According to r2SCAN, CaYMg₂Au₄ in P4/mmm has an unscreened intraband plasma energy of 6.35 eV, a minimum principal-axis bare plasma energy ħω_p,min of 6.29 eV, a lowest plasmon energy ħω_pl of 11.62 eV, a localised surface plasmon Q factor (−ε1/ε2) for 633 nm light of 2.0, an absorptance averaged over the solar spectrum in the opaque limit of 21 % and a visible light transmittance of a 10 nm film of 49 %. At the r2SCAN level, Ti₂MnPtC in P4/mmm shows an occupation n_3d per Ti atom of 2.8, a normalized first moment of the occupied Ti 3d projected density of states about EF of -2.60 eV, an occupation n_3d per Mn atom of 5.5, a normalized first moment of the occupied Mn 3d projected density of states about EF of -3.26 eV, an occupation n_5d per Pt atom of 9.0 and a normalized first moment of the occupied Pt 5d projected density of states about EF of -3.64 eV. At the r2SCAN level, RbTaS3 in P21/m shows a r2SCAN band gap without spin-orbit coupling of 1.01 eV. According to r2SCAN+rVV10 shifted to the HSE06 gap, Rb₂NaTmCl₆ in Fm-3m (remark: 4f levels left out) has a RI (long-wavelength limit) of 1.65, an ε_inf of 2.73, a refractive index at 589 nm of 1.67, a Vd of 44, an energy at which direct absorption first reaches 1 per micrometre of 6.80 eV and a calculated absorption onset energy minus bandgap of 0.24 eV. At the r2SCAN level, MnNi15Ge4 in P4/mmm shows a net spin moment of 0.37 Bohr magnetons per atom. According to r2SCAN, ScNiIr₂B in P4/mmm has an ε′(633 nm) of 4.6 and an imaginary part of the dielectric constant at a wavelength of 633 nm of 28. At the r2SCAN level, Ag₃Zn₄Ga in P4/mmm shows a ρλ figure of merit along the worst transport axis of 9.94 ×10⁻¹⁶ Ω m². At the r2SCAN+rVV10 level, V₂CSe₂ in P-3m1 shows a shear modulus G of 47.7 GPa, a Young's modulus E of 116 GPa, a Poisson's ratio (μ) of 0.22, a density of 6.06 g cm⁻³, a bulk modulus of 53.5 GPa and a universal anisotropy index A^U of 4.5. At the r2SCAN level, LiNpF₆ in Fm-3m shows an energy above the convex hull of 0.0 meV per atom, an E_coh of 4.90 eV per atom, a density of 4.37 g cm⁻³ and an energy of formation including the spin-orbit interaction of -3.526 eV per atom. According to r2SCAN, Ca2Rh3ZnGa4 in P-4m2 has an E_f of -0.63 eV per atom. At the r2SCAN level, TaPtSi in P-62m shows a shortest Pt–Si bond length of 2.38 Å and a shortest Ta–Si bond length of 2.60 Å. At the r2SCAN level, B2 PuRu shows a μ_Pu of 4.66 Bohr magnetons and a μ_Ru of -0.89 Bohr magnetons. At the r2SCAN+U level, Tl2MoF6 in P-3m1 shows an electron effective mass m* of 10.00 m0. At the r2SCAN+rVV10 level, wurtzite InSb shows an electron effective mass m* of 0.02 m0. In experiments on InSb (zinc blende, F-43m), the electron mass is 0.013 m_e (microwave cyclotron resonance). At the r2SCAN level, Ca₆Al₂Sb in Immm shows a dip position in the reflection spectrum of 610 nm and a R at the reflectance dip of 45 %. According to r2SCAN+U, 2H-AgNiO2 in P63/mmc has a reflectance at 450 nm of 16 %, a reflectance at 550 nm of 18 %, a reflectance at 633 nm of 27 % and a reflectance at 650 nm of 26 %.